RuSrBa<sub>2</sub>Se<sub>6</sub> (R-3, rhombohedral) by DFT (PBEsol) -> cell volume per atom 27.9 Å^3/atom
Y2SiSe (R-3m) by hybrid DFT (HSE06) -> cell volume per atom 24.7 Å^3/atom
Sr4CuAuSb2 (P4/mmm) by DFT (PBEsol) -> cell volume per atom 29.1 Å^3/atom
Cr<sub>7</sub>Nb<sub>6</sub> (R-3m, rhombohedral) by DFT (PBEsol) -> cell volume per atom 14.3 Å^3/atom
Zn4Hg3Se3Te4 (R3m) by SG4 -> cell volume per atom 28.2 Å^3/atom
In<sub>2</sub>AuTi<sub>3</sub> (P4/mmm, tetragonal) by MACE-MPA-0 (machine-learned potential) -> cell volume per atom 18.5 Å^3/atom
L12 CuAu<sub>3</sub> by rMS-RPBEl -> cell volume per atom 15.8 Å^3/atom [experiment: volume = 15.76 Å³/atom (diffraction)]
TlSrO<sub>6</sub>I (P312, trigonal) by PET-OMAD-S+D3(BJ) (machine-learned potential) -> cell volume per atom 15.2 Å^3/atom
Sc2BiSe (Pmmn) by optB86b-vdW -> cell volume per atom 23.3 Å^3/atom
BaSrCa4O6 (C2/m) by PET-OMat-S (machine-learned potential) -> cell volume per atom 16.0 Å^3/atom
Co<sub>3</sub>Ca<sub>2</sub>As<sub>4</sub> (P4mm, tetragonal) by MACE-MPA-0 (machine-learned potential) -> cell volume per atom 17.6 Å^3/atom
Ni<sub>6</sub>Ru<sub>2</sub>Si<sub>3</sub>Ge (Pm, monoclinic), under biaxial strain of +0.5% in the (100) plane by PET-MAD-S 1.6 (machine-learned potential) -> cell volume per atom 11.7 Å^3/atom